DFT results

## TiGeSi [F222], neutral point defect V_Ti (next to 6 Ge and 4 Si), periodic cell with 36 atoms
DFT-PBEsol results
DOS within ~0.4 eV of EF: 0.428 states/eV per atom

## ordered Si₀.₅Ge₀.₅ [R3m], neutral point defect V_Ge (next to 1 Ge and 3 Si), periodic cell with 32 atoms
DFT-PBEsol results
remark: doubtful
net μ_spin per cell: 0.374 μ_B
largest local magnetic moment (spin contribution): 0.024 μ_B

## SnSe₂ [Fd3̄m]
PET-MAD-S 1.6 (machine-learned potential) results
longitudinal acoustic velocity (polycrystalline average): 3.494 km/s
vt (polycrystal): 1.991 km/s
elastic-constant Debye temperature TD: 219.5 K
experimental value: SnSe2 (1T, CdI2-type, P-3m1): Debye temperature 180 K (powder, calorimetric, low-temperature heat capacity)

## Ti₂VSnS₄Se₄, two-dimensional crystal
DFT-PBE results
remark: doubtful: it includes the strain energy of another functional's geometry
alloy formation energy referenced to the corresponding TiSnS₂Se₂ and TiVS₂Se₂ sheets: 32.53 meV atom⁻¹

## rhombohedral Sb, neutral point defect V_Sb, in-plane strain: -2% biaxial, plane: (0001), cell size: 32 atoms, μi = μi(pure element)
DFT-PBE results
remark: doubtful: it includes the strain energy of another functional's geometry
energy of formation: 0.8 eV
experimental value: Sb (rhombohedral, R-3m): vacancy formation energy 1.4 eV

## BN [P6̄m2], point defect O_N (site 1 of 2), site fraction 1/24
r²SCAN+rVV10 results
a-axis length: 2.501 angstrom
c: 6.457 angstrom
mean dopant-site bond length (CN = 3): 1.484 angstrom
volumetric strain based on volume per atom: -0.745 %

## Ge4S2SeTe [Pm]
DFT (r2SCAN) results
hole effective mass (harmonic mean over directions): 0.362 mₑ

## GeSb2Te4 [R3m], sheet, 1 layer
rev-vdW-DF2 results
⟨dNN⟩: 2.980 angstrom
distance between the outermost atomic planes: 11.15 angstrom
a-axis length: 4.234 angstrom